crystal & space group & case & method & remark & result & experiment \\
\hline
TiSiC₂ & R3m & (112̄0) surface, slab thickness = 4.8 Å & DFT-PBEsol & - & E_vac − E_CBM 4.11 eV & - \\
MoN & P6₃/mmc & neutral Mo vacancy (site 2 of 2), 32-atom supercell at -1% (0001) epitaxial strain & DFT-PBE & - & mean density of states in a window of roughly ±0.4 eV centred on E_F 0.405 states/eV per atom & - \\
NbWSi₄ & P2₁/m & (010) surface, slab thickness = 6.9 Å & DFT-PBEsol & - & nearest-neighbor distance averaged over all atoms 2.562 Å; film thickness measured between the outermost atomic centers 4.680 Å; min. internuclear distance 2.492 Å & - \\
alpha-quartz BeF₂ & - & (0001) surface, slab thickness = 7.0 Å & HSE06@PBE & - & VBM depth below vacuum 11.57 eV & - \\
ScInAl2N4 & R-3m & (11-20) surface, 6.2 Å film & PET-MAD-S 1.6+D3(BJ) (machine-learned potential) & - & surface energy per unit area 2.63 J/m² & - \\
Nb2CN & P3m1 & (11-20) surface, 8.1 Å film & DFT-PBEsol & - & nearest-neighbor distance averaged over all atoms 2.004 Å; film thickness measured between the outermost atomic centers 6.717 Å; min. internuclear distance 1.962 Å & - \\
NaSbSeTe & R3m & (112̄0) surface, slab thickness = 10.6 Å & SCAN & - & E_vac − E_CBM 3.77 eV & - \\
SrCu2Sb2 & P4/nmm & Cd substituting for Sb (5-fold site), 25% Cd & DFT-PBEsol & - & mean density of states in a window of roughly ±0.4 eV centred on E_F 0.410 states/eV per atom & - \\
β-CuCl & - & (101̄0) surface, slab thickness = 6.6 Å & DFT-PBE & - & E_vac − E_CBM 4.02 eV & - \\
TiO₂ & Fd3̄m & Cl substituting for O, substitution level 1/16 & DFT-PBEsol & doubtful: the moment doesn't fit the electron count, so bands are partly filled on this k-mesh & total magnetization of the cell 0.826 μ_B; largest on-site spin moment 0.223 μ_B & - \\
Sc₅InN₆ & P3̄m1 & neutral Sc vacancy (site 1 of 3), simulation box of 36 atoms & DFT-PBEsol & doubtful: the moment doesn't fit the electron count, so bands are partly filled on this k-mesh & total magnetization of the cell 1.627 μ_B; largest on-site spin moment 0.299 μ_B & - \\
AuCuAl₄ & Cmme & (110) surface, slab thickness = 6.6 Å & PET-OMat-S (machine-learned potential) & - & surface energy per unit area 0.84 J/m² & - \\
1T-SnSe₂ & - & - & PBE+D3(BJ) & - & atomic volume 25.5 Å3/atom & volume = 25.64 Å³/atom (diffraction) \\
CrSi & P213 & (001) surface, 9.1 Å film & DFT-PBEsol & doubtful & surface energy per unit area 2.54 J/m² & - \\
MgHgS2 & P-4m2 & - & PBEsol+D3(BJ) & - & atomic volume 23.7 Å3/atom & - \\
BeCl₂ & C2/c & O substituting for Cl, substitution level 1/20 & HSE06@PBE & - & theoretical largest eigenvalue gap in the neighborhood of the Fermi level 5.705 eV; theoretical gap between the highest occupied and lowest unoccupied levels 2.198 eV; total magnetization of the cell 1 μ_B; largest on-site spin moment 0.433 μ_B & - \\